Benchmark for monazite NdPO4

### Volume
| source | value | notes |
|---|---|---|
| RPBE | 13.09 Å³/atom | calculated |
| HSE06 hybrid DFT | 12.31 Å³/atom | calculated |
| GGA-PBEsol | 12.14 Å³/atom | calculated |
| revPBE | 12.97 Å³/atom | calculated |
| vdW-DF-cx | 12.16 Å³/atom | calculated |
| vdW-DF3-opt2 | 12.23 Å³/atom | calculated |
| r2SCAN meta-GGA | 12.28 Å³/atom | calculated |
| SCAN | 12.17 Å³/atom | calculated |
| DFT-LDA | 11.75 Å³/atom | calculated |
| LAK | 12.49 Å³/atom | calculated |
| revPBE+D3 | 12.35 Å³/atom | calculated |
| GGA-PBE | 12.64 Å³/atom | calculated |
| AM05 | 12.22 Å³/atom | calculated |
| PBE0 | 12.29 Å³/atom | calculated |
| expt. | 12.14 Å³/atom | diffraction |

### Density
| source | value | notes |
|---|---|---|
| r2SCAN meta-GGA | 5.39 g/cm³ | calculated |
| expt. | 5.43 g/cm³ | monazite, natural mineral, calculated from cell |